Simulation summary

DFT-r2SCAN gives Tl3BiF6 (space group P21/c) a K_0 of 31 GPa.
DFT-r2SCAN gives CaV4O11 (space group C2/m) a total magnetic moment per atom of 0.00 Bohr magnetons per atom.
DFT-HSE06 predicts that Br9 Cs3 Sb2 (space group #164) has a calculated smallest direct gap of 2.38 eV. Experiment gives Br9 Cs3 Sb2 (P-3m1) an optical gap of 2.66 eV (powder, exciton absorption peak).
DFT-r2SCAN predicts that Nd1 O12 Ta3 Y2 (space group #15) has a density of 7.73 g/cc and a ΔE vs. competing phases of 9 meV/atom.
perturbation theory (r²SCAN) gives Cu2 Te4 Ti1 Zn1 (space group #111) (temperature: 600, bands: hse06, carriers: holes, doping: 19) an AMSET input high-frequency relative permittivity of 8.3.
an index that was given by hand gives TaGaSi (space group Cmcm) (gap: HSE06, wavelength: 365, period: 100, width: 30, height: 150) (remark: with an index that was given by hand) a wire-grid PER at 365 nm of 61.3 dB, a wire grid polarizer transmission (365 nm) of 58 %, an optical constant n of the film at a wavelength of 365 nm of 4.01 and a film extinction coefficient at 365 nm of 2.56.
DFT-r2SCAN predicts that Al8 Na2 Zn9 (space group #166) has a volume per atom of 16.5 A^3/atom.
r²SCAN+rVV10 predicts that the In1 La1 Se2 (015) surface (space group #38) has a surface energy γ of 0.77 J m-2.